Compound; Symmetry; System; lab value; Functional; Remark; Highest zone-center phonon frequency [cm-1]
cubic CsPbCl3; Pm-3m; -; -; MACE-MPA-0 (machine-learned potential); without LO-TO splitting; 105
Nb2NiCo3; R-3m, #166; -; -; MACE-MPA-0 (machine-learned potential); without LO-TO splitting; 339
bromoform (CHBr3); P63, #173; -; -; DFT (LDA); without LO-TO splitting; 3123
CaCdPH; P63mc; -; -; SevenNet-l3i5 (machine-learned potential); without LO-TO splitting; 1316
lanthanum lutetium oxide (LaLuO3); P3m1, #156; -; -; DFT-PBEsol; without LO-TO splitting; 517
CdZnSe2; P3m1, #156; (0001) in-plane biaxial strain of -3.6%; -; DFT-PBEsol; without LO-TO splitting; 219
Sr2ScIn3O8; R-3m, #166; -; -; DFT-PBEsol; without LO-TO splitting; 587
gamma-zirconium monohydride; -; -; -; PET-MAD-S 1.6 (machine-learned potential); without LO-TO splitting; 1438
InMn2Rh3; P4/mmm, #123; -; -; PET-OMat-S (machine-learned potential); without LO-TO splitting; 258
C16H22Br6F2Sb2Sn; P-1, #2; -; -; SevenNet-l3i5+D3(BJ) (machine-learned potential); without LO-TO splitting; 3130
MgPb5Se2Te4; P3m1, #156; -; -; DFT-PBEsol; without LO-TO splitting; 204
β-indium monoselenide; -; -; highest zone-centre phonon = 227 cm⁻¹ (micro-Raman at room temperature); rVV10; without LO-TO splitting; 212
NbCu2Al; P63/mmc, #194; -; -; PET-OMat-S (machine-learned potential); without LO-TO splitting; 335
Rb2MgCl2Br2; I4/mmm; -; -; SevenNet-l3i5 (machine-learned potential); without LO-TO splitting; 221
MnCo3Pt2Ni2; P-4m2, #115; -; -; DFT-PBEsol; without LO-TO splitting; 251
HfWCSi; R3m, #160; -; -; MACE-MPA-0 (machine-learned potential); without LO-TO splitting; 486